Cd2Mn3O8 (C2/m) by r2SCAN+U => theoretical least direct gap 1.84 eV
Tl5Se2Br (I4/mcm) by HSE06 => theoretical least direct gap 0.52 eV
Mg5BeP4 (P-3m1) by HSE06 => theoretical least direct gap 1.45 eV
K2TiO3 (Cmcm) by HSE06 => theoretical least direct gap 5.19 eV
KNa4LiBi2 (R-3m) by HSE06 => theoretical least direct gap 0.43 eV
Mg3Ga4Se4S5 (P-3m1) by HSE06 => theoretical least direct gap 2.41 eV
VSbO4 (P21/m) by HSE06 => theoretical least direct gap 3.46 eV
CaCd(SeCN)4 (P-1) by HSE06 => theoretical least direct gap 3.97 eV
MgGeO3 (C2/m) by r2SCAN => theoretical least direct gap 3.70 eV; vs expt.: MgGeO3 (Pbca): optical gap 5.68 eV (polycrystal, 295 K, diffuse reflectance)
CsLi(N3)2 (P21/m) by HSE06 => theoretical least direct gap 5.33 eV
Na2Li7As3 (I4/mmm) by PBEsol => theoretical least direct gap 1.02 eV
CaY2H4O2 (Imm2) by r2SCANh => theoretical least direct gap 2.14 eV, density 3.67 g/cm³
RbScP2O7 (R3m) by HSE06 => theoretical least direct gap 6.46 eV
Cs3AgO (Pm-3m) by HSE06 => theoretical least direct gap 0.84 eV
B1 RbF by r2SCAN+rVV10 => theoretical least direct gap 6.49 eV; vs expt.: band gap 10.5 eV (rocksalt, 80 K, direct, Γ15(3/2)-Γ1 interband threshold, optical absorption)
Ti4Nb2O13 (C2/c) by HSE06 => theoretical least direct gap 3.66 eV
KSnBr3 (Pna21) by r2SCAN+rVV10 => theoretical least direct gap 1.62 eV
Sr5Ta4O15 (P-3c1) by HSE06 => theoretical least direct gap 4.95 eV; vs expt.: Sr5Ta4O15 (P-3m1): band gap 4.75 eV (powder)
post-perovskite CaPtO3 by HSE06 => theoretical least direct gap 3.21 eV
Tl2HgSnTe4 (I-42m) by HSE06 => theoretical least direct gap 0.81 eV
Cs2KBiCl6 (Fm-3m) by HSE06 => theoretical least direct gap 4.99 eV; vs expt.: optical gap 3.35 eV (powder, diffuse reflectance)
Hg2MoO4 (P2/c) by HSE06 => theoretical least direct gap 3.16 eV
Bi2O2Se (I4/mmm) by HSE06 => theoretical least direct gap 2.20 eV
perovskite CaHfS3 by HSE06 => theoretical least direct gap 2.34 eV